First-principles data

When scheelite-type CaMoO4 in I41/a is calculated with PET-MAD, harmonic, on a structure that the potential relaxed and DFT didn't (remark: without LO-TO splitting), the highest zone-center phonon is 862 cm⁻¹. When CaMoO4 (I41/a) is measured, the highest zone-centre phonon is 877 cm⁻¹ (Raman spectroscopy). We ran HSEsol on lithium hydride in #225 and found that its TO phonon at Γ is 628 cm⁻¹. Measurements on it find a zone-centre TO phonon of 583.97 cm⁻¹. We ran PBE0 on Rb2TeI6 in Fm-3m and found that its theoretical least direct gap is 2.86 eV. When Ba2CuTeO6 in C2/m is calculated with PBE0 (remark: the highest polar mode's), the TO phonon at Γ is 733 cm⁻¹. When potassium lead chloride in #14 is calculated with r²SCAN+D4 (remark: it relaxed far from the starting structure), the lattice constant a is 8.833 Å, the lattice constant b is 7.927 Å, the lattice constant c is 12.490 Å and the cell angle β is 89.99 degrees. We ran OFR2 on Au$_{2}$Ti in #139 and found that its lattice constant a is 3.419 Å and its lattice constant c is 8.502 Å. Experimentally, it has a = 3.419, c = 8.514 Å (C11b). When NiSc in #221 is calculated with MACE-MPA-0 (a learned potential that was trained on PBE), at its own relaxed structure and not DFT's, the volume is 16.0 Å³ per atom. As measured, it has a volume of 15.94 Å³/atom (diffraction). When AgVO$_{8}$I$_{2}$ in #56 (at the r2SCAN geometry) is calculated with r²SCAN0, the theoretical least direct gap is 3.63 eV. When orpiment (arsenic trisulfide) in #14 (structure from r2SCAN with the rVV10 vdW correction) is calculated with CAM-B3LYP, the theoretical least direct gap is 5.73 eV. Measurements on As2S3 (phase not stated) find a smallest direct gap of 2.9 eV (single crystal, 10 K, strong direct-transition edge, optical absorption). When Ce15B8N25 in R-3c is calculated with B3LYP, the lattice constant a is 14.533 Å and the lattice constant c is 21.026 Å. Measurements on it find a = 14.5, c = 21.155 Å (diffraction). When L12 Rh$_{3}$Ti is calculated with optB86b-vdW, the lattice constant a is 3.822 Å. Measurements on Rh3Ti (Pm-3m) find a = 3.815 Å (77.5 to 80 at% Rh, annealed 600 to 1630 C). We ran HSEsol on orthorhombic Sb2Se3 in Pnma and found that its volume is 27.1 Å³ per atom. In experiments on Sb2Se3 (Pnma), the volume is 26.92 Å³/atom (diffraction).